## CaRhCl6 (R-3), +3.38% shear strain between [0001] and [11-20]
PET-MAD-S 1.6 (machine-learned potential) results
energy relative to the unstrained cell: 1.558 meV/atom
shear stress: 0.604 GPa

## Fe3Ni (Immm, #71), 8 GPa
PBEsol results
net moment: 1.99 μB/atom

## alpha-O (C2/m, #12), uniaxial [010] strain of -1%
BEEF-vdW results
remark: doubtful: a reported test of magnetic order or of stability may not show what is said of it
net moment: 1.00 μB/atom

## LaPd2Sb (Fm-3m, #225)
HSE06 results
remark: without LO-TO splitting
top optical phonon: 134 cm-1

## NbS2 (R-3m, #166), uniaxial [1-100] strain of +1.5%
PBEsol+DMFT results
calculated band gap: 0.00 eV
lab value: unstrained NbS2 (P63/mmc): band gap 0 eV (a metal, no gap)

## Ta3Ti3In2 (I4mm, #107)
MACE-MPA-0 (machine-learned potential) results
bulk modulus: 133 GPa

## BaSrPb (P4/nmm, #129), lattice fixed to that of BaCaPb
HISS results
calculated smallest direct gap: 0.395 eV
shear modulus (Hill average): 16.16 GPa
Young's modulus (Hill average): 41.54 GPa
elastic constant C11: 56.81 GPa
elastic constant C12: 11.49 GPa
elastic constant C13: 24.46 GPa

## CsNdO2 (R-3m, #166)
OFR2 results
net moment: 0.75 μB/atom

## Zr4NiGaN2 (P-6m2, #187), under biaxial strain of -0.75% in the (0001) plane
SOGGA results
density of states within about 0.2 eV of the Fermi level: 0.655 states/eV per atom
energy relative to the unstrained cell: 1.598 meV/atom
mean in-plane stress, positive in tension: -2.285 GPa

## InScPt2Ga2 (P-3m1), at 7.5 GPa
PBEsol results
calculated band gap: 0.00 eV

## EuPd6Bi (Cmmm, #65)
SevenNet-l3i5 (machine-learned potential) results
energy of formation: -0.39 eV/atom

## RuNi3Ge2Si2 (Amm2, #38), uniaxial [010] strain of +1%
r2SCAN results
density of states within about 0.2 eV of the Fermi level: 0.180 states/eV per atom
energy relative to the unstrained cell: 0.230 meV/atom
uniaxial stress, positive in tension: 0.935 GPa

## Pd2CrTe4 (C2/m, #12), all spins aligned parallel
r2SCAN results
largest spin moment on one atom: 3.263 μB

## WMo2Ge2Si4 (C2/m, #12)
r2SCAN results
density of states within about 0.2 eV of the Fermi level: 0.078 states/eV per atom

## B2 UAs
r2SCAN results
elastic Debye temperature: 214.0 K

## RuSi (P6_3/mmc, #194)
TM results
energy of formation: -0.44 eV/atom
lab value: RuSi (phase not stated): formation enthalpy -67 kJ/mol (298 K)

## Li2MgI4 (P2/m, #10)
PET-MAD-S 1.6 (machine-learned potential) results
energy relative to the Cmmm order: 59.33 meV/atom

## SiO2 (I4_1/amd, #141)
r2SCAN+D3(BJ) results
remark: doubtful: it includes the strain energy of another functional's geometry
energy relative to the C2/m structure: 25.88 meV/atom

## C9H7N3OS (P-1, #2)
LDA results
remark: doubtful
hole mass (harmonic mean over directions): 4.758 m_e

## Mn3Ni (I4/mmm, #139), 2 GPa
PBEsol results
remark: doubtful
net moment: 0.32 μB/atom

## Hf2ZrSn2Se10 (P-3m1, #164), under biaxial strain of -2% in the (0001) plane
EV93 results
calculated smallest direct gap: 1.140 eV

## Mn5Fe4Rh (P4/mmm, #123)
PBEsol+SOC results
net moment: 1.60 μB/atom

## HfPd4Ga3 (R-3m, #166)
PET-OMAD-S (machine-learned potential) results
energy of formation: -0.67 eV/atom

## L12 VPt3
PET-OMat-S (machine-learned potential) results
volume: 15.0 Å³/atom
lab value: volume 14.49 Å³/atom (diffraction)

## Nb2Co7 (C2/m), -0.8% biaxial strain in the (100) plane
PBEsol results
net moment: 0.58 μB/atom

## Ta2O5 (C2/m, #12)
TPSS results
median energy of the optical transitions: 7.129 eV

## Mn2Pd3Al (P4mm, #99)
r2SCAN results
net moment: 1.44 μB/atom

## CaSeO3 (P2_1/c, #14), under biaxial strain of -1.5% in the (010) plane
PBEsol results
mean electron mass: 1.22 m_e

## In3Al2B3P8 (P222, #16), under biaxial strain of -1% in the (010) plane
PBEsol results
mean electron mass: 0.36 m_e

## Y2ScHf3Ir6 (Immm, #71)
rVV10+SOC results
energy of formation: -0.85 eV/atom

## AlB2-type TaB2 (P6/mmm)
PBEsol results
density of states within about 0.2 eV of the Fermi level: 0.327 states/eV per atom
mean Fermi velocity: 8.884 10⁵ m/s

## LaAgOSe (P4/nmm, #129)
r2SCAN results
hole mass (harmonic mean over directions): 0.537 m_e
shear modulus (Hill average): 36.56 GPa
Young's modulus (Hill average): 94.21 GPa
elastic constant C11: 146.4 GPa
elastic constant C12: 53.50 GPa